Static dielectric constant: theory against experiment

### siderite (FeCO3)
| source | value | notes |
|---|---|---|
| expt. | 7 | siderite, mineral, radio to microwave frequency |
| expt. | 6.78 | siderite, natural mineral |
| DFT-PBE | 13.2 | calculated |
| DFT-HSE06 | 7.87 | calculated |
| PBE0 | 7.83 | calculated |

### Sr2P2O7 (Pnma)
| source | value | notes |
|---|---|---|
| expt. | 7.1 | α, ceramic, at microwave frequency |
| DFT-r2SCAN | 8.95 | calculated |

### defect chalcopyrite CdGa2Se4 (I-4)
| source | value | notes |
|---|---|---|
| expt. | 9.7 | in the basal plane |
| expt. | 8.2 | along c |
| DFT-PBEsol | 10.96 | calculated |
| DFT-r2SCAN | 9.839 | calculated |
| DFT-PBE | 11.07 | calculated |

### SiO2 (P3121)
| source | value | notes |
|---|---|---|
| expt. | 4.5 | quartz, at 1.8 GHz |
| expt. | 4.68 | quartz, single crystal |
| expt. | 4.58 | quartz, single crystal, thickness direction of transducer element |
| DFT (LDA) | 4.733 | calculated |
| DFT-PBEsol | 4.697 | calculated |
| DFT-r2SCAN | 4.468 | calculated |

### Li3N (P6/mmm)
| source | value | notes |
|---|---|---|
| expt. | 10.5 | in the basal plane, infrared reflectivity |
| expt. | 6 | along c, infrared reflectivity |
| DFT-r2SCAN | 9.818 | calculated |
| r²SCAN+D4 | 9.821 | calculated |
| DFT (LDA) | 10.82 | calculated |

### fergusonite ErNbO4
| source | value | notes |
|---|---|---|
| expt. | 16.6 | ceramic, at microwave frequency |
| DFT-r2SCAN | 19.4 | calculated |

### LaHfO2N oxynitride perovskite
| source | value | notes |
|---|---|---|
| expt. | 30 | - |
| DFT-r2SCAN | 56.4 | calculated |

### molybdenite (MoS2) (P63/mmc)
| source | value | notes |
|---|---|---|
| expt. | 15.4 | 2H, in the basal plane, infrared reflectivity |
| expt. | 6.28 | 2H, single crystal, along c, 298 K, derived from single-oscillator fit, infrared reflectance |
| r²SCAN and r²SCAN+rVV10 | 11.8 | calculated |
| r²SCAN+rVV10 | 11.8 | calculated |
| DFT-r2SCAN | 11.8 | calculated |

### tetragonal Ba2YCu3O6 (P4/mmm)
| source | value | notes |
|---|---|---|
| expt. | 20 | approximate value |
| PBEsol+U | 17.7 | calculated |
| r²SCAN+U, with HSE06's ε∞ | 15.3 | calculated |

### santite (KB5O6(OH)4·2H2O)
| source | value | notes |
|---|---|---|
| expt. | 4.6 | orthorhombic, single crystal, along axis 2, clamped |
| r²SCAN and r²SCAN+rVV10 | 4.16 | calculated |

### GdAlO3 perovskite
| source | value | notes |
|---|---|---|
| expt. | 19.5 | - |
| PBE0 | 18.7 | calculated |
| DFT-PBEsol | 19.9 | calculated |
| DFT-PBE | 21.4 | calculated |

### cuprite Cu2O
| source | value | notes |
|---|---|---|
| expt. | 7.5 | 293 K |
| expt. | 7.6 | cuprite, 298 K |
| DFT-r2SCAN | 9.17 | calculated |
| DFT-HSE06 | 7.1 | calculated |